Simulation summary

Q: What does r2SCAN+rVV10 give for ordered In0.5Ga0.25Al0.25As (space group Cm)?
A: The theoretical Eg is 0.67 eV.

Q: What does HSE06@PBE give for monoclinic CsHSO4 (uniaxially strained by -2.4% along [100], zero transverse strain)?
A: The theoretical Eg is 7.64 eV.

Q: What does HSE06@PBE give for ordered Mg0.125Zn0.875S0.75Se0.25 (space group P3m1)?
A: The theoretical Eg is 2.64 eV.

Q: What does DFT (PBEsol) give for thortveitite-type In2Ge2O7 (space group C2/m) (under 6 GPa pressure)?
A: The theoretical Eg is 2.27 eV.
Measurements on In2Ge2O7 (C2/m) at ambient pressure find a band gap of 4.43 eV.

Q: What does r2SCAN meta-GGA give for zinc-blende AlP (space group F-43m) (+2.25% shear strain between [110] and [001])?
A: The theoretical Eg is 1.81 eV.
Experiment gives unstrained AlP (F-43m) a band gap of 2.5 eV.

Q: What does r2SCAN+D3(BJ) give for Hg3Pd7Ba2O14 (space group C2/m) (+2.4% uniaxial strain parallel to [001])?
A: The theoretical Eg is 0.00 eV.

Task: estimate the HSE06@PBE result for HfCl4 (space group P2/c) (+0.5% uniaxial strain parallel to [001]).
Answer: theoretical Eg 5.36 eV

Q: What does PBE0 give for GeC (space group P63/mmc) (at 1 GPa)?
A: The theoretical Eg is 1.55 eV.

Q: What does HSE06@PBE give for Sn2ZrGeO8 (space group Cmm2)?
A: The theoretical Eg is 3.65 eV.

Q: What does HSEsol give for β-Si3N4 (space group P63/m)?
A: The theoretical Eg is 5.68 eV.
In experiments on Si3N4 (amorphous), the band gap is 4.8 eV (photoelectron spectroscopy).

Task: estimate the r2SCAN+rVV10 result for SnPbAs2 (space group R3m).
Answer: theoretical Eg 0.34 eV

Q: What does HSE03 give for RuSrO3 (space group Imma)?
A: The theoretical Eg is 0.00 eV.
In experiments on RuSrO3 (phase not stated), the band gap is 0 eV (metallic, no gap).

Q: What does HSEsol give for ordered MgS0.25Se0.75 (space group R3m)?
A: The theoretical Eg is 3.53 eV.

Task: estimate the DFT (PBEsol) result for ordered HgS0.5Se0.5 (space group R-3m) (same cell size and shape as Pb2SSe).
Answer: theoretical Eg 0.00 eV

Task: estimate the HSE06 hybrid DFT result for cubic CaTiO3 (space group Pm-3m).
Answer: theoretical Eg 3.41 eV
Experimentally, CaTiO3 (Pnma) has a band gap of 3.6 eV (approximate).

Q: What does r2SCAN meta-GGA give for ordered WS1.5Se0.5 (space group P3m1)?
A: The theoretical Eg is 0.94 eV.

Task: estimate the GLLB-SC result for ScMgSe2I (space group I-4m2).
Answer: theoretical Eg 3.68 eV

Q: What does PBEsol0 give for wurtzite HgTe (space group P63mc) (same cell size and shape as CdTe) (remark: doubtful: the k-mesh, or the interpolation on it, may be too coarse)?
A: The theoretical Eg is 0.60 eV.
As measured, unstrained HgTe (F-43m) has a band gap of 0.0 eV (300 K).

Q: What does DFT (PBE) give for ordered K1.5Na1.5Cu3As2 (space group Cm)?
A: The theoretical Eg is 0.76 eV.

Q: What does revPBE give for WSTe (space group R3m)?
A: The theoretical Eg is 0.53 eV.

Q: What does GW (G₀W₀@PBE) give for ordered Sc0.25Ga0.25Al0.5N (space group P3m1)?
A: The theoretical Eg is 4.24 eV.

Task: estimate the HSE06 hybrid DFT result for orthorhombic SiS2 (under 8 GPa pressure).
Answer: theoretical Eg 3.02 eV

Q: What does HSE06@PBE give for monoclinic Ga2O3 (biaxially strained by +2.4% in the (001) plane, cell otherwise fixed)?
A: The theoretical Eg is 3.55 eV.
As measured, unstrained Ga2O3 (monoclinic, C2/m) has a band gap of 4.9 eV.

Task: estimate the HSE06@PBE result for CdZn2S2Se (space group P3m1) (-1.2% biaxial strain in the (0001) plane).
Answer: theoretical Eg 1.58 eV

Q: What does DFT (PBEsol) give for GaPO4 (space group C2221)?
A: The theoretical Eg is 4.30 eV.
In experiments on GaPO4 (P3121), the band gap is 7.1 eV.

Task: estimate the HSE06@PBE result for a freestanding sheet of SnSSe (ε_biax = +3% in plane).
Answer: theoretical Eg 1.65 eV

Q: What does HSE06 hybrid DFT give for a freestanding sheet of Sb2Te3?
A: The theoretical Eg is 1.05 eV.

Task: estimate the DFT-LDA result for Al2GaSc2Sb5 (space group Cm) (Cm ordering, 50% unlike pairs).
Answer: theoretical Eg 0.70 eV

Task: estimate the DFT (PBEsol) result for Fe2LaAsN (space group Cmcm) (biaxially strained by +2% in the (100) plane).
Answer: theoretical Eg 0.00 eV

Task: estimate the HSE06 hybrid DFT result for VMoS2Te2 (space group P3m1) (+1.5% uniaxial strain parallel to [1-100]).
Answer: theoretical Eg 0.00 eV

Q: What does DFT (PBE) give for ordered Mg0.5Zn0.5Si0.5Ge0.5O3 (space group R3) (biaxially strained by +3% in the (0001) plane, cell otherwise fixed)?
A: The theoretical Eg is 2.81 eV.

Task: estimate the rev-vdW-DF2 result for AlB2N3 (space group Cmcm).
Answer: theoretical Eg 2.65 eV